Calculated properties

Compound  Symmetry  System  Method  Remark  Average volume per atom [Å3/atom]  expt.
trigonal scandia  P-3m1, no. 164  -  rigid-ion Morse (force field)  -  11.7  Sc2O3 (Ia-3): volume 11.92 Å³/atom (diffraction)
Magnéli phase V5O9  -  (001) biaxial strain, ε = +2.4%  PET-OMat-S (machine-learned potential)  -  11.0  unstrained V5O9 (P-1): volume 9.99 Å³/atom (diffraction)
orthorhombic Zr2GeSiO8  Cmm2, no. 35  -  GGA-PBEsol  -  10.6  -
CoF2  P42/mnm  -  PET-OMat-S (machine-learned potential)  not the ground state  12.1  volume 11.69 Å³/atom (diffraction)
orthorhombic Ge3Si7  Imm2, no. 44  (001) biaxial strain, ε = +1.5%  Tersoff (force field)  -  21.1  -
tetragonal HZO  P-4m2, no. 115  (100) biaxial strain, ε = +1.5%  MACE-MPA-0 (machine-learned potential)  -  11.7  -
hexagonal Mo2HfN3  P-6m2, no. 187  (0001) biaxial strain, ε = +1.2%  GGA-PBEsol  -  10.6  -
tetragonal zirconium titanate  P-4m2, no. 115  -  SevenNet-l3i5 (machine-learned potential)  -  10.9  -